Simulation summary

HSE06 run on orthorhombic In₅P₃S₃ (Pmm2) finished: calculated bandgap energy = 1.73 eV
HSE06 run on La2HfSeS4 (Pmc21) finished: calculated bandgap energy = 0.71 eV
HSEsol run on Li2CdSnS4 (I-4) finished: calculated bandgap energy = 3.20 eV; vs experiment: Li2CdSnS4 (orthorhombic, Pmn21): band gap = 3.26 eV
HSE06 run on triclinic K₉C₄N₁₁ (P1) finished: calculated bandgap energy = 4.19 eV
r2SCAN+U run on tetragonal manganese titanium vanadium oxide MnTiVO₄ (P4₁22) finished: calculated bandgap energy = 1.00 eV
HSE06 run on SeIBr (Pna21) finished: calculated bandgap energy = 1.76 eV
HSE06 run on hexagonal rubidium zinc arsenide RbZn₄As₃ (P6̄m2) finished: calculated bandgap energy = 0.33 eV; vs experiment: RbZn4As3 (P4/mmm): band gap = 0.58 eV (polycrystal, Arrhenius fit of intrinsic resistivity above 595 K)
HSE06 run on monoclinic Si₄As₂S₁₁ (Cm) finished: calculated bandgap energy = 3.12 eV
HSE06 run on orthorhombic barium lutetium copper telluride BaLuCuTe₃ (Cmcm) finished: calculated bandgap energy = 1.13 eV
r2SCAN run on triclinic Al₂BaSiTe₆ (P1) finished: calculated bandgap energy = 1.96 eV
HSE06 run on tetragonal potassium tin iodide KSnI₃ (P4/mbm) finished: calculated bandgap energy = 0.83 eV
DD-r2SCANH with spin-orbit coupling run on trigonal PtK₂As₂Se₆ (P3̄) finished: calculated bandgap energy = 1.42 eV